DFT results

Compound & Symmetry & System & Theory & Remark & Result & measured \\
\hline
ferric chloride & C2/m & - & r²SCAN+U & - & largest site-resolved magnetic moment 3.84 Bohr magnetons; magnetization 0.00 T; energy of the lowest non-ferromagnetic order relative to the ferromagnetic state -27 meV per magnetic atom & FeCl3 (R-3): ordered moment 4.3 μB (for Fe, 4.2 K, neutron diffraction) \\
defect chalcopyrite cadmium gallium selenide & - & - & HSEsol & - & E_form -0.74 eV per atom & - \\
CsTlMnCl6 & F-43m & - & PBE+U & - & E_form -1.38 eV per atom & - \\
AlYTeO6 & P312 & - & DFT-PBEsol & - & αK_T (PBEsol, 300 K) 2.31 MPa/K & - \\
In2CaTe2I2 & P3m1 & spin-paired calculation & r²SCAN+rVV10 & - & density 4.90 g/cm3; E_coh per atom 3.24 eV per atom & - \\
CrMnO3 & Im-3 & - & DFT-r2SCAN & - & E_form -2.17 eV per atom & - \\
CePO4 & Cmcm & - & r²SCAN+U & - & E_form -2.98 eV per atom & CePO4 (monazite, P21/c): formation enthalpy -464.6 kcal/mol \\
calcium hydride fluoride & P4/nmm & - & DFT-r2SCAN & - & net spin moment 0.00 μB/atom & - \\
U2As3Se & P4mm & - & DFT-r2SCAN & - & volume per atom 22.5 Å³ per atom & - \\
V12O31 & Pm & - & r²SCAN+U & - & net spin moment 0.00 μB/atom & - \\
CoLuGe & Pnma & - & DFT-r2SCAN & - & net spin moment 0.00 μB/atom & - \\
Cr3N & P6322 & - & DFT-PBEsol & - & net spin moment 0.00 μB/atom & - \\
Sm2NiIrO6 & P21/c & - & DFT-HSE06 & - & volume per atom 11.8 Å³ per atom & - \\
Tl2SnF6 & P-3m1 & - & DFT-PBE & - & density 6.42 g/cm3; energy relative to the most stable decomposition products -93 meV atom⁻¹; E_coh per atom 3.82 eV per atom & - \\
hexagonal potassium bismuthide & P63/mmc & - & DFT-r2SCAN & - & electronic part of the relative permittivity at the r²SCAN level 7.19 & - \\
ScY2Si2 & P4/mbm & - & DFT-r2SCAN & - & density 4.15 g/cm3; energy relative to the most stable decomposition products -4 meV atom⁻¹; E_coh per atom 5.15 eV per atom; DOS at EF 0.54 per eV per atom & - \\
NbLiK2F6 & I4/mmm & - & DFT-r2SCAN & - & theoretical smallest direct gap 0.81 eV & - \\
SnPbBa2O6 & Fm-3m & - & DFT-PBEsol & - & theoretical electronic band gap 0.00 eV & - \\
ZnNiC2N2 & R3m & - & DFT-r2SCAN & the magnetic order is undecided & net spin moment 0.17 μB/atom & - \\
CuK2Br2Cl2 & I4/mmm & - & r²SCAN+rVV10 & - & theoretical electronic band gap 0.00 eV & - \\
Rb2S & P42/mnm & - & r²SCAN+rVV10 & - & E_form -1.09 eV per atom & Rb2S (Fm-3m): formation enthalpy -361 kJ/mol (298 K) \\
Pb2Ag5O6 & C2/m & - & DFT-r2SCAN & - & density 8.57 g/cm3; E_coh per atom 3.33 eV per atom; DOS at EF 0.101 per eV per atom & - \\
Zr2FeCaCs2F14 & Amm2 & - & r²SCAN+U & the magnetic order is undecided & largest site-resolved magnetic moment 3.54 Bohr magnetons; magnetization 0.00 T; energy of the lowest non-ferromagnetic order relative to the ferromagnetic state 0.0 meV per magnetic atom & - \\
copper(I) tetracyanoborate & P-43m & - & DFT-PBE & - & net spin moment 0.00 μB/atom & - \\
strontium aluminum niobate & Fm-3m & - & DFT-HSE06 & - & net spin moment 0.00 μB/atom & - \\
WVKBr6 & P312 & - & r²SCAN+rVV10 & - & volume per atom 31.0 Å³ per atom & - \\
Mg2Ni5B4 & Fmmm & - & DFT-r2SCAN & - & modulus of rigidity (G) 79 GPa; modulus of elasticity 205 GPa & - \\
O3-VNaO2 & - & - & r²SCAN+U & - & largest site-resolved magnetic moment 1.52 Bohr magnetons; magnetization 0.00 T & VNaO2 (C2/m): ordered moment 0.98 μB (powder, for V) \\
Cs2SrH4 & I4/mmm & - & DFT-r2SCAN & - & electronic part of the relative permittivity at the r²SCAN level 2.91 & - \\
KB5O9H2 & P21/c & - & DD-r²SCANH & - & theoretical electronic band gap 10.66 eV & - \\
SrCu2In3 & P6/mmm & - & DFT-r2SCAN & - & theoretical electronic band gap 0.00 eV & - \\
Y3Mg2Cu3Tl & Amm2 & - & DFT-r2SCAN & - & net spin moment 0.00 μB/atom & - \\